| Crystal | Space group | System | measured | Theory | Remark | Result |
|---|---|---|---|---|---|---|
| CdSe | Fm-3m, #225 | at 0.5 gigapascals | - | vdW-DF3-opt1 | - | mean density of states in a window of roughly ±0.2 eV centred on E_F 0.333 states/eV per atom; ⟨v_F⟩ 4.236 10⁵ m/s |
| wurtzite CdO | P63mc | - | CdO (Fm-3m): band gap = 0.8 eV | PBE0 | - | calculated band gap E_g 1.76 eV |
| Cu3Pt4 | R3, #146 | - | - | SevenNet-0 (machine-learned potential) | - | bulk modulus 184 GPa |
| GaCo | R-3m, #166 | - | - | GGA-PBEsol | - | mean density of states in a window of roughly ±0.4 eV centred on E_F 0.620 states/eV per atom; arithmetic mean of the Voigt and Reuss shear moduli 75.85 GPa; Hill-averaged Young's modulus 202.3 GPa; C11 250.6 GPa; C12 178.2 GPa; C44 123.8 GPa |
| RuW4Ta2 | R-3m, #166 | - | - | HSE | - | mean density of states in a window of roughly ±0.2 eV centred on E_F 0.385 states/eV per atom |
| AgMgBi | F-43m | at 3 GPa | - | HSE03 | - | mean density of states in a window of roughly ±0.2 eV centred on E_F 0.171 states/eV per atom; ⟨v_F⟩ 8.674 10⁵ m/s |
| GaPdLaSi | R3m, #160 | - | - | PET-OMAD-S (machine-learned potential) | - | arithmetic mean of the Voigt and Reuss shear moduli 34.52 GPa; Hill-averaged Young's modulus 92.25 GPa; C11 157.1 GPa; C12 79.57 GPa; C13 70.39 GPa; C33 108.9 GPa |
| AgLi3Br3I | Cm, #8 | - | - | optB88-vdW | doubtful | reciprocal of the direction-averaged inverse hole effective mass 1.899 m_e |
| Cs2TeICl5 | I4mm, #107 | - | - | r²SCAN | - | calculated band gap E_g 2.40 eV |
| GaMo2C | P-6m2, #187 | - | - | GGA-PBEsol | - | mean density of states in a window of roughly ±0.2 eV centred on E_F 0.563 states/eV per atom; ⟨v_F⟩ 3.770 10⁵ m/s; arithmetic mean of the Voigt and Reuss shear moduli 129.6 GPa; Hill-averaged Young's modulus 327.7 GPa; orientationally averaged unscreened plasma frequency 4.542 eV; ab-plane unscreened plasma frequency 5.098 eV |
| Mg2SeTe | R-3m | -1.6% biaxial strain in the (0001) plane | - | GGA-PBEsol | - | cell volume per atom 22.4 Å^3/atom |
| Al5Mo | P-62m, #189 | - | - | HSE | - | bulk modulus 124 GPa |
| NiWB | Cmcm, #63 | - | - | r²SCAN | - | e-ph coupling constant 0.360; 300 K electron mean free path 7.103 nm |
| LaBiO4 | C2/c | - | - | r²SCAN+D4 | - | enthalpy of formation -2.21 eV per atom |
| FeAuF6 | R-3 | - | - | r²SCANh | - | cell volume per atom 13.5 Å^3/atom |
| VNbF6 | I4/mmm, #139 | uniaxial strain ∥ [110]: +1% | - | AM05 | - | total magnetic moment per atom 0.00 μ_B/atom |